Computed values

Mg$_{3}$RhPt$_{2}$In$_{3}$ in No. 189, (10$\bar{1}$0) slab, film 20.0 angstroms in thickness
functional: HSE12
calculated bandgap: 0.0 eV

Ge$_{2}$Si$_{5}$C in No. 8, (010) slab, film 9.2 angstroms in thickness
functional: hybrid DFT (HSE06)
calculated bandgap: 0.5 eV

Mg$_{3}$La$_{3}$Cu$_{3}$As$_{2}$P$_{4}$ in No. 8
functional: hybrid DFT (HSE06)
calculated bandgap: 1.1 eV

Cd$_{3}$Zn$_{3}$S$_{4}$Se$_{2}$ in No. 8
functional: GW (G0W0 from PBE)
calculated bandgap: 1.8 eV

Ru$_{3}$Ir in No. 187
functional: r²SCAN+SOC
calculated bandgap: 0.0 eV

ScSi in Pnma, (001) surface, 7.9 Å film
functional: hybrid DFT (HSE06)
calculated bandgap: 0.0 eV
experiment: bulk ScSi (Cmcm): band gap = 0 eV (metallic, no gap)

PtSnSe in No. 29
functional: hybrid DFT (HSE06)
calculated bandgap: 0.7 eV

Na$_{3}$Ba$_{2}$SrAsSb$_{2}$ in No. 38
functional: PBEsol+D3(BJ)
calculated bandgap: 0.8 eV

WTaAs$_{3}$ in No. 12, (100) slab, film 11.0 angstroms in thickness
functional: DFT (PBEsol)
calculated bandgap: 0.0 eV

Ba$_{3}$In$_{4}$Ge$_{2}$ in No. 12
functional: HISS
calculated bandgap: 0.0 eV

BaCaCdAs$_{2}$ in No. 36
functional: DFT (PBEsol)
calculated bandgap: 0.7 eV

MnAu$_{3}$ in No. 139
functional: BEEF-vdW
calculated bandgap: 0.0 eV

NbAu$_{2}$Zn$_{3}$ in No. 123, (110) slab, film 8.1 angstroms in thickness
functional: hybrid DFT (HSE06)
calculated bandgap: 0.0 eV

hexagonal LiI
functional: HSE06@PBE
calculated bandgap: 5.4 eV
experiment: LiI (P63mc): optical gap = 6.12 eV (film, exciton spectrum)

NbS$_{2}$H in No. 160, sheet, 3-layer stack
functional: mTASK
calculated bandgap: 2.7 eV

GaAlAs$_{2}$ in No. 44, (100) slab, film 5.6 angstroms in thickness
functional: DFT-LDA
calculated bandgap: 0.0 eV

Ni5AuCo2 in I4/mmm
functional: DFT (PBEsol)
calculated bandgap: 0.0 eV

ZrNiSi in No. 186, (11$\bar{2}$0) slab, film 8.0 angstroms in thickness
functional: hybrid DFT (HSE06)
calculated bandgap: 0.0 eV

Ca$_{3}$Y in No. 129, (100) slab, film 9.4 angstroms in thickness
functional: hybrid DFT (HSE06)
calculated bandgap: 0.0 eV

Hg$_{2}$Zn$_{2}$STe$_{3}$ in No. 8, (010) slab, film 4.3 angstroms in thickness
functional: HSE12
calculated bandgap: 3.1 eV

PbTi$_{2}$O$_{5}$ in No. 59
functional: HSE12s
calculated bandgap: 4.2 eV

Sn2Se3 in P-3m1, sheet, 2 layers
functional: HSE06+D3(BJ)
calculated bandgap: 0.0 eV

Ti2CrCN2 in Immm, (010) surface, 8.3 Å film
functional: hybrid DFT (HSE06)
calculated bandgap: 0.0 eV

Nb$_{2}$Rh$_{3}$Zn in No. 123, (110) slab, film 8.1 angstroms in thickness
functional: HISS
calculated bandgap: 0.0 eV